Calculations on kotulskite (PdTe) (under biaxial strain of -1.5% in the (0001) plane) with PBEsol yield a cell parameter a of 4.097 angstrom, a length of lattice vector c of 5.703 angstrom, a crystallographic density D$_{x}$ of 9.373 g/cc, a mean NN distance of 2.762 angstrom, a smallest first-neighbour distance of tellurium of 2.762 angstrom and a maximum first-shell Te–neighbour separation r$_{max}$ of 2.762 angstrom. Measurements on unstrained PdTe (NiAs-type hexagonal, P63/mmc) find a = 4.152, c = 5.671 Å (powder X-ray diffraction). Measurements on unstrained PdTe (kotulskite, nickeline type, P63/mmc) find a density of 9.18 g/cm³. With PBEsol, we obtain for trigonal B$_{2}$NP (space group P3m1, no. 156) (ε_[1-100] = +0.8%, uniaxial) a cell parameter a of 2.892 angstrom, a length of lattice vector c of 4.850 angstrom, a crystallographic density D$_{x}$ of 3.163 g/cc, a mean NN distance of 1.689 angstrom, a smallest first-neighbour distance of phosphorus of 1.846 angstrom and a maximum first-shell P–neighbour separation r$_{max}$ of 1.973 angstrom. With PBEsol, we obtain for hexagonal ReB$_{2}$ (space group P6$_{3}$/mmc, no. 194) (pressure: 8 GPa) a cell parameter a of 2.868 angstrom, a length of lattice vector c of 7.410 angstrom, a crystallographic density D$_{x}$ of 13.08 g/cc, a mean NN distance of 1.939 angstrom, a smallest first-neighbour distance of rhenium of 2.210 angstrom and a maximum first-shell Re–neighbour separation r$_{max}$ of 2.231 angstrom. Experiment gives ReB2 (P63/mmc) at ambient pressure a density of 12.7 g/cm³. Experiment gives ReB2 (hexagonal ReB2 type, P63/mmc) at ambient pressure a = 2.901, c = 7.482 Å (powder X-ray diffraction). Calculations on tetragonal In$_{2}$NAs (space group P-4m2, no. 115) with PBEsol yield a cell parameter a of 3.905 angstrom, a length of lattice vector c of 5.546 angstrom, a crystallographic density D$_{x}$ of 6.255 g/cc and a mean NN distance of 2.325 angstrom.